Computed values

B33 HfPt (Cmcm) by optB86b-vdW => lattice constant a 3.372 Å, lattice constant b 10.286 Å, lattice constant c 4.279 Å
AlB2-type HfB2 by PBE+D3 => isotropic shear modulus 256 GPa, isotropic Young's modulus 579 GPa, isotropic Poisson's ratio 0.130, elastic constant C11 624 GPa, elastic constant C12 64.8 GPa, elastic constant C13 128 GPa [expt.: shear modulus 228 GPa, Young's modulus 480 GPa (hexagonal), Poisson's ratio 0.12 (298 K)]
orthorhombic Ni2Si by MS2 => isotropic shear modulus 67.4 GPa, isotropic Young's modulus 183 GPa, isotropic Poisson's ratio 0.360, elastic constant C11 260 GPa, elastic constant C12 168 GPa, elastic constant C13 159 GPa [expt.: Young's modulus 160.88 GPa]
D0a NbNi3 by r²SCAN+rVV10 => cohesive energy 5.66 eV per atom
chalcopyrite CuInTe2 by B3LYP => formation energy -0.47 eV per atom [expt.: formation enthalpy -107.1 kJ/mol]
gadolinium rhodium silicide GdRh2Si2 (No. 139) by r²SCAN+D4 => formation energy -1.18 eV per atom
strontium hexaferrite (SrFe12O19) by r²SCAN+D3 (remark: D3 may have made this false; the highest of several in any direction; with HSE06's ε∞) => LO phonon at Γ 739 cm⁻¹
B2 TiCo by AM05 => volume 12.6 Å³ per atom
rock-salt AgBr (No. 225), single point on the r2SCAN geometry by r²SCAN0 => computed least direct gap 4.87 eV [expt.: AgBr (phase not stated): smallest direct gap 4.44 eV (4.2 K, exciton peak plus binding energy, optical absorption)]
Bi4Ge3O12 (I-43d) by r2SCAN => bulk modulus 58 GPa
tongbaite (Cr3C2) by r²SCAN+D3 => volume 8.8 Å³ per atom [expt.: volume 8.98 Å³/atom (diffraction)]
MgFe2O4 (Imma) by HSE06 (remark: of the electrons alone, at long wavelengths) => refractive index 2.16, birefringence 0.0646 [expt.: MgFe2O4 (spinel, Fd-3m): refractive index 2.35 (at 589 nm)]
zinc-blende CdS (No. 216) by r2SCAN => cohesive energy 2.81 eV per atom [expt.: CdS (P63mc): cohesive energy 2.84 eV per atom (heats of formation)]
α-GaF3 by r²SCANh => computed band gap 7.48 eV [expt.: band gap 9.8 eV]
Ca3Al2Si3O12 (Ia-3d) by AM05 => bulk modulus 158 GPa [expt.: bulk modulus 171.2 GPa (cubic garnet, ceramic, ultrasonic interferometry)]
chalcopyrite CuGaTe2 (No. 122) by r²SCANh => formation energy -0.40 eV per atom [expt.: formation enthalpy -168.2 kJ/mol]
sodium barium copper sulfide NaBa2Cu3S5 (No. 12) by r²SCAN+rVV10 => lattice constant a 16.427 Å, lattice constant b 5.488 Å, lattice constant c 10.344 Å, cell angle β 98.47 degrees
downeyite (SeO2) by vdW-DF-cx => lattice constant a 8.289 Å, lattice constant c 5.098 Å [expt.: a = 8.353, c = 5.051 Å (tetragonal)]
Ba (No. 229) by HSE06+D3 => volume 60.6 Å³ per atom [expt.: volume 62.50 Å³/atom (5 K, diffraction)]
cubic BAs by MS2 => volume 13.4 Å³ per atom [expt.: volume 13.63 Å³/atom (diffraction)]
cubic AlP, single point on the r2SCAN geometry by G0W0@r²SCAN => computed band gap 2.65 eV [expt.: band gap 2.41 eV (adamantine, 300 K)]
gold iodide AuI (No. 138) by rVV10 => volume 33.2 Å³ per atom [expt.: volume 32.48 Å³/atom (diffraction)]
A15 V3Ga by revPBE+D3 => longitudinal speed of sound 5.78 km/s, transverse speed of sound 2.21 km/s, Debye temperature 315 K [expt.: Debye temperature 310 K (0 K, calorimetric, argon-quenched from 1250 °C)]
Hf-Mo compound HfMo2 (No. 227) by revPBE+D3 => volume 17.4 Å³ per atom [expt.: volume 17.90 Å³/atom (diffraction)]